| Compound | Symmetry | System | experiment | Theory | Remark | Result |
|---|---|---|---|---|---|---|
| CoCu₅Pd₃ | Imm2, #44 | - | - | TASK | - | magnetization M 0.26 μB per atom |
| Y2Co6Al3B | P-6m2 | - | - | DFT-r2SCAN | doubtful | atomic volume 13.8 Å³/atom |
| Rh | - | - | shear modulus 153 GPa, Young's modulus 379 GPa (fcc, 293 K), C11 413 GPa (fcc, 300 K), C12 193.5 GPa (single crystal, 300 K) | DFT-r2SCAN | - | electronic DOS in a window of about ±0.2 eV centered on the Fermi energy 1.267 states/eV per atom; mean Fermi velocity ⟨vF⟩ 6.322 10⁵ m/s; GH 162.0 GPa; VRH Young's modulus 408.0 GPa; single-crystal elastic constant C11 445.2 GPa; single-crystal elastic constant C12 201.3 GPa |
| RbKSrCr2O8 | R3m | - | - | DFT-PBEsol | - | atomic volume 15.3 Å³/atom |
| MgCl₂ | - | two-dimensional (2D) nanosheet, under an in-plane biaxial strain of +1% | - | HSE12s | - | valence band maximum below the vacuum level 9.45 eV |
| CaMg2MnSe4 | Fmmm | - | - | DFT-r2SCAN | - | calculated bandgap 1.74 eV |
| In2SeS | P-6m2 | +1% biaxial strain in the (0001) plane | - | r2SCAN+D4 | - | hole eff. mass (directional harmonic avg.) 0.260 m0; strain energy per atom 1.427 meV/atom; mean biaxial stress (tension positive) 0.869 GPa |
| C6H10S2 | P21/c | +1.5% biaxial strain in the (001) plane | - | r2SCAN+D3(BJ) | - | atomic volume 10.7 Å³/atom |
| Ta2MnSe4 | C2/m | spins up-up-down | - | DFT (LDA) | - | largest atomic spin magnetic moment 3.820 μB; relative total energy (ferromagnetic start = 0) -50.20 meV per Mn atom |
| Sr₂FeCuO₄ | C2/m, #12 | at 4.5 GPa | - | SevenNet-l3i5 (machine-learned potential) | doubtful: it relaxed to a cell whose proportions differ from the given one's by over 8% | atomic volume 14.2 Å³/atom |
| Co₂NiAl₅ | I4mm, #107 | -1.2% [100] uniaxial strain | - | DFT-PBEsol | - | electronic DOS in a window of about ±0.2 eV centered on the Fermi energy 0.552 states/eV per atom; strain energy per atom 0.630 meV/atom; uniaxial tensile stress (negative in compression) -1.070 GPa |
| cubic Nb₃Sn | - | +1% (001) biaxial strain | - | DFT-PBEsol | doubtful | strain energy per atom -0.344 meV/atom |